| formula | symmetry | system | functional | remark | result | expt. |
|---|---|---|---|---|---|---|
| ScZrSnN | P-6m2 | - | SevenNet-0 (machine-learned potential) | - | c44 44.84 GPa; ν (Hill average) 0.363; longitudinal sound velocity v_l (polycrystalline) 5.420 km s⁻¹; speed of sound (shear waves, polycrystal) 2.514 km s⁻¹; Θ_D (elastic) 325.7 K | - |
| CdHfZn4 | P6/mmm | - | PBEsol | without LO-TO splitting | highest-frequency Γ mode without LO–TO splitting 225 cm^-1 | - |
| AlPO4 | #4 | - | PBEsol | - | average volume per atom 15.8 A^3/atom | AlPO4 (P3121): volume = 12.86 Å³/atom (diffraction) |
| Ca2LaS3 | #164 | - | BLYP | - | E_f -2.36 eV/atom | - |
| HfSe | #187 | - | r2SCAN | - | average volume per atom 19.3 A^3/atom | - |
| Zr2Cd | #194 | same cell size and shape as Zr2In | r2SCAN | doubtful | wavenumber of the lowest-lying optical phonon at the Brillouin zone centre (negative if imaginary) -93.92 cm^-1 | - |
| Ag3As | #59 | - | r2SCAN | - | mass per unit volume 9.298 g cm⁻³; average nearest-neighbor distance ⟨d_NN⟩ 2.873 Å; lattice parameter a 4.756 Å; length of lattice vector b 5.798 Å; cell parameter along the c axis 5.162 Å; average As-site bond length (12 nearest neighbors) 2.931 Å | - |
| NbRuIrCo | #47 | - | LDA | - | average volume per atom 13.4 A^3/atom | - |
| NbRuBi | #216 | - | LDA | without LO-TO splitting | highest-frequency Γ mode without LO–TO splitting 217 cm^-1 | - |
| anti-K2NiF4-type Ca4Bi2O | - | - | r²SCAN+rVV10 | - | calculated minimum direct band gap 1.443 eV | - |
| Hg3Mg3ZnSe7 | #146 | - | SOGGA | - | calculated E_g 0.67 eV | - |
| Ba2HgBiSb | #11 | - | HSE06 | - | DOS within ~0.4 eV of E_F 0.192 states/eV per atom; modulus of rigidity (Hill average) 14.18 GPa; VRH Young's modulus 36.51 GPa; largest normal-mode wavenumber at the simulation cell's Brillouin-zone center 112.5 cm^-1; ν (Hill average) 0.287; longitudinal sound velocity v_l (polycrystalline) 2.642 km s⁻¹ | - |